First-principles data

Q: What does r2SCAN meta-GGA give for the (110) surface of Cu6ZrO8 [Fm-3m]?
A: The ionisation energy is 5.13 eV.

Task: estimate the r2SCAN meta-GGA result for CePd2Al2 [P4/nmm] (remark: the magnetic order is undecided).
Answer: highest magnetic moment on any atom 1.01 Bohr magnetons, saturation magnetization 0.15 T, magnitude of the spin polarisation of the Fermi-level density of states 6 % and energetic preference for ferromagnetism over the lowest-lying alternative ordering 0.0 meV per magnetic atom

Q: What does r2SCAN meta-GGA give for TbNi3Cu2 [P6/mmm, No. 191]?
A: The ΔHf is -0.27 eV per atom.

Q: What does r2SCAN meta-GGA give for Sc3Hf2Sb3 [P6_3/mcm, No. 193]?
A: The V/N is 22.4 Å3/atom.

Task: estimate the HSE06 hybrid DFT result for Tl2CdSnTe4 [I-42m, No. 121].
Answer: V/N 33.9 Å3/atom
As measured, Tl2CdSnTe4 (I-42m) has a volume of 32.02 Å³/atom (175 K, diffraction).

Task: estimate the r2SCAN meta-GGA result for Gd2Co7-type Y2Ni7.
Answer: bulk modulus 150 GPa

Task: estimate the r2SCAN meta-GGA result for Tb4PTe3 [Cmmm] (remark: 4f moments left out).
Answer: magnetic moment per atom 0.00 μB/atom

Task: estimate the r²SCAN+rVV10 result for a (01-1)-oriented MoIn3Al8Sb12 surface [P1, No. 1].
Answer: E_surf 0.76 J/m2

Task: estimate the r2SCAN meta-GGA result for a (0001)-oriented Mg2Co2I surface [P6_3/mmc, No. 194].
Answer: E_surf 0.06 J/m2

Task: estimate the r2SCAN meta-GGA result for Ba3FeN3 [P63/m].
Answer: bulk modulus 38 GPa

Q: What does r2SCAN meta-GGA give for a neutral Cd vacancy in K2CdO2 [Pbcn, No. 60] (Cd-rich limit)?
A: The defect formation energy is 4.17 eV.

Q: What does r2SCAN meta-GGA give for Nd3IrSi2 [Pnma, No. 62] (remark: 4f moments left out)?
A: The magnetic moment per atom is 0.00 μB/atom.

Q: What does r2SCAN meta-GGA give for Sm3InS6 [Pnnm] (remark: 4f moments left out)?
A: The magnetic moment per atom is 0.00 μB/atom.

Q: What does HSE06 hybrid DFT give for Ga9As8N [P1]?
A: The computed electronic band gap Eg with SOC included is 0.62 eV, the D_calc is 5.38 g cm⁻³ and the energy relative to competing phases is 89 meV atom⁻¹.

Task: estimate the r2SCAN meta-GGA result for a Mg interstitial in VMoC [P3m1, No. 156] (remark: with the framework broken).
Answer: binding energy of an extra magnesium atom to the host lattice -5.73 eV

Task: estimate the r2SCAN meta-GGA result for a (11-21)-oriented YAg2Zn3 surface [P6/mmm, No. 191].
Answer: E_surf 1.20 J/m2

Task: estimate the r2SCAN meta-GGA result for Sc2H3As3O9 [Pnma].
Answer: ΔHf -1.73 eV per atom

Task: estimate the r2SCAN meta-GGA result for Ba2Zr3S8 [C2/m, No. 12] (remark: no self-trapped carrier was found).
Answer: self-trapping energy EST for electrons 0.00 eV and self-trapping energy EST of an electron polaron on a metal or metalloid atom 0.00 eV

Task: estimate the r²SCAN+rVV10 result for Li5Hg2Sn [I4/mmm].
Answer: elongation of the Wulff shape 1, flatness of the equilibrium crystal shape 1.02, percentage of total facet area from the dominant form in the equilibrium morphology 38 %, area-weighted mean surface energy from the Wulff construction 0.739 J/m2, energy of formation for a particle 5 nanometres in size -0.298 eV per atom and equilibrium crystal shape (ECS) sphericity Ψ 0.95

Q: What does HSE06 hybrid DFT give for AgNO3 [R3m, No. 160]?
A: The HSE06 conduction-band complexity factor is 1.5, the HSE06 conduction-band effective mass in the light-mass direction is 0.69 mₑ, the largest principal electron effective mass (HSE06) is 4.78 mₑ, the minimum vertical separation between the two lowest conduction bands near the CBM (HSE06) is 2.85 eV, the assured electron complexity factor (HSE06) is 1.5 and the assured electron density-of-states effective mass (HSE06) is 1.27 mₑ.

Q: What does r2SCAN meta-GGA give for a (116)-oriented ZrInAl surface [I4_1/amd, No. 141] (remark: on (116), N next to Zr, H to Al and Zr)?
A: The r2SCAN NH3(g) dissociative chemisorption barrier is 0.03 eV, the energy barrier for NH3 dissociation from the molecularly adsorbed state (r²SCAN) is 1.17 eV, the NH3 dissociation TS energy (r2SCAN) is 0.031 eV and the r2SCAN energy of NH3 fragments coadsorbed on neighboring sites is -1.35 eV.

Q: What does a search for surface states (r²SCAN) give for BiInS2 [P2_1/c, No. 14] (remark: a narrow gap among heavy atoms, without spin-orbit coupling)?
A: The computed Eg(surface, semilocal) is 0.56 eV.

Task: estimate the r2SCAN meta-GGA result for Cu3AsSe2S2 [C2].
Answer: V/N 19.7 Å3/atom

Task: estimate the r2SCAN meta-GGA result for a (111)-oriented Ti6HgBi surface [Pm-3, No. 200].
Answer: E_surf 1.69 J/m2